First-principles data

Compound; Space group; Case; Theory; Remark; Volume [Å³/atom]; lab value
Sc2SiTe; R-3m; +1% biaxial strain in the (10-10) plane; HSE03+SOC; -; 23.3; -
Mg2Hg2SSe3; P3m1; -1% biaxial strain in the (10-10) plane; HSE; -; 26.8; -
In2AlGaSe4; I-42m; -; r²SCAN; -; 25.8; -
W5Mo; P4/mmm; -; BLYP; -; 16.7; -
C54 TiSi2; Fddd; -1.2% biaxial strain in the (001) plane; MS-PBEl; -; 13.8; unstrained TiSi2 (Fddd): volume = 14.14 Å³/atom (diffraction)
NbTiSSe3; P3m1; -; GFN1-xTB (tight binding); doubtful: it relaxed to a cell whose proportions differ from the given one's by over 8%; 17.8; -
CdAsSe3; R-3; -; rVV10; -; 26.6; -
In5NP4; R3m; -1.5% uniaxial strain along [0001]; r²SCAN; -; 23.5; -
HfPtGe; Pnma; -; GGA-PBEsol; -; 16.5; -
Ta3Ir2NiZnAl2; Amm2; -; r2SCAN+SOC; -; 15.0; -
NiCuBi2; P-3m1; -; HSE; -; 20.3; -
Mo; Im-3m; -0.8% biaxial strain in the (110) plane; LDA; -; 15.0; unstrained Mo (Im-3m): volume = 15.57 Å³/atom (diffraction)
HfSnO4; I41/amd; -; GGA-PBEsol; -; 12.9; -
ZrGe2C3; Imm2; -; PBE0-1/3; -; 13.3; -
La2InGa; P4/mmm; -; GGA-PBEsol; -; 27.5; -
Pb2Hg2Se3Te; P3m1; -; GGA-PBEsol; -; 34.3; -
CaIr3B; Pm-3m; -; optPBE-vdW; -; 15.1; -
Hg2SnSiAs4; I-4; -; HSE; -; 26.2; -
BaMg3Se4; Pm-3m; -; r²SCAN; -; 25.8; -
Fr2AgGaF6; Fm-3m; +0.75% biaxial strain in the (111) plane; GGA-PBEsol; -; 17.5; -
Cd2Sc3InO8; R-3m; -1.2% biaxial strain in the (0001) plane; GGA-PBEsol; -; 12.9; -
TaNbCo4Al6; I4/mmm; -1% biaxial strain in the (100) plane; r²SCAN; -; 12.8; -
barium monoaluminate; Ama2; +2% biaxial strain in the (001) plane; r²SCAN; -; 15.2; unstrained BaAl2O4 (P6322): volume = 14.88 Å³/atom (diffraction)
Ca2MgSbAs; Cmc21; -; PET-OMat-S (machine-learned potential); -; 27.5; -
MgAl2SeS2Te; P1; -; GGA-PBEsol; -; 25.0; -
HfZr2TiN2; Pm; -; r2SCAN+SOC; -; 15.0; -
stannite Cu2HgGeTe4; I-42m; -; GGA-PBEsol; -; 28.0; -
Mg6SnO8; Fm-3m; -; r²SCAN; -; 10.4; -
LaLiSTe; R-3m; +1.5% biaxial strain in the (10-10) plane; SevenNet-0 (machine-learned potential); -; 28.1; -
Hf3Ru2Cu; P4/mmm; -; HSE; -; 17.0; -
VNi2; I4/mmm; -; r²SCAN; -; 11.3; VNi2 (Immm): volume = 11.57 Å³/atom (diffraction)
Cu2HgSiSTeSe2; Cm; -; GGA-PBEsol; -; 22.4; -